First-principles data

Mo3 Pt2 Ta3 (R32) by r2SCAN → cell volume per atom 16.4 Å³/atom
LiBeN (P63/mmc) by PBEsol → cell volume per atom 7.7 Å³/atom [expt.: LiBeN (P21/c): volume 8.58 Å³/atom (diffraction)]
Ba2IrO4 (I4/mmm), -1.5% uniaxial strain along [110] by PBEsol → cell volume per atom 14.9 Å³/atom
NaCl-type strontia, +0.8% equibiaxial strain in (001) by rigid-ion Morse (force field) → cell volume per atom 17.3 Å³/atom [expt.: unstrained SrO (Fm-3m): volume 17.18 Å³/atom (diffraction)]
N1 O1 Sr1 Y1 (P4/mmm) by LDA → cell volume per atom 15.2 Å³/atom
ordered RbMgAs<sub>0.5</sub>Sb<sub>0.5</sub> (P4mm) by PET-OMat-S (machine-learned potential) → cell volume per atom 32.3 Å³/atom
Cs1 S2 V1 (C2/c), -2% [010] uniaxial strain by PBEsol → cell volume per atom 28.6 Å³/atom
C4 Pt1 Si4 Sn1 (P3m1), +0.5% equibiaxial strain in (11-20) by PBEsol → cell volume per atom 12.7 Å³/atom
Ga2 Hf1 W5 (P-4m2) by LDA → cell volume per atom 15.4 Å³/atom
tin sesquioxide (P2<sub>1</sub>/c) by r2SCAN → cell volume per atom 14.0 Å³/atom
ordered AgGaS<sub>0.5</sub>Se<sub>1.5</sub> (C2) by N12 → cell volume per atom 23.6 Å³/atom
Ag1 Au5 (P4/mmm) by PBEsol → cell volume per atom 16.9 Å³/atom